Simulation summary

We ran r²SCAN+rVV10 on NaSnTe (P-3m1) and found that its heat of formation is -0.52 eV/atom.
When ZnCu2Ir(001) surface (C2/m) (slab: large) is calculated with the study of adsorption in BEEF-vdW (on RPBE's structures), the BEEF-vdW ensemble uncertainty in the O adsorption energy is 0.26 eV, the standard deviation σ_BEEF of the binding energy of adsorbed CO is 0.11 eV and the BEEF-vdW error estimate for the adsorption energy of O relative to that of CO is 0.24 eV.
When Al16Zn8Li16Se39(010) surface (P1) is calculated with r²SCAN+rVV10 (remark: perhaps lowered by a distortion), the γ_surf is 0.69 J/m^2.
When perovskite SnBaO3 is calculated with hybrid DFT (HSE06), the calculated E_g (direct) is 3.08 eV and the calculated band gap including spin-orbit coupling is 2.64 eV. As measured, SnBaO3 (Pm-3m) has a smallest direct gap of 3.1 eV (cubic perovskite, single crystal, optical transmission) and a band gap of 2.95 eV (cubic perovskite, single crystal, optical transmission).
When Ta6C3Te (R-3m) is calculated with a learned potential, on a structure that the potential relaxed and DFT didn't, the equilibrium volume V_0 from ML force field relaxation only (no DFT relaxation) is 15.64 Å³/atom, the ΔE_f with both energy and relaxation from an ML potential instead of DFT is -0.320 eV/atom and the energy relative to competing phases from a machine-learning potential, on a geometry optimized with the potential but not with DFT is 367 meV/atom.
When Yb4Ta6C9 (P2/m) is calculated with DFT (r2SCAN), the net magnetization is 0.00 μB per atom.
When NbRh (Pmma) is calculated with r²SCAN, from the Fermi surface, the directionally averaged Drude plasma energy is 5.42 eV.
We ran r²SCAN0 on BiMg16Si7O31F (R3m) and found that its energy relative to competing phases is 73 meV/atom.
We ran DFT (r2SCAN) on Y3Ge7 (Cmmm) and found that its heat of formation is -0.53 eV/atom.
When Al4Os3RuSi2 (Amm2) is calculated with DFT (r2SCAN), the bulk modulus K is 232 GPa.
When In3Pd (Pnma) is calculated with DFT (r2SCAN), the heat of formation is -0.33 eV/atom.
We ran hybrid DFT (HSE06) on Ga2Mg2Te2S3 (P-3m1) and found that its calculated E_g (direct) is 2.85 eV.
When BiIF2 (P-3m1) is calculated with r²SCAN+rVV10, the G is 22 GPa and the modulus of elasticity in tension is 58 GPa.
When Pt4KGe12 (Im-3) is calculated with DFT (r2SCAN), the D_calc is 8.54 g/cm³, the energy relative to competing phases is 37 meV/atom, the cohesive energy E_c is 4.36 eV/atom and the N(E_F) is 0.54 per eV per atom.
When the (001) surface of ScHfCN (P4/nmm) (slab: large) is calculated with RPBE, the H adsorption energy (RPBE) is -0.06 eV.
When Hf3Sc6C6Sb2 (P-31m) is calculated with DFT (r2SCAN), the average volume per atom is 16.7 Å³/atom.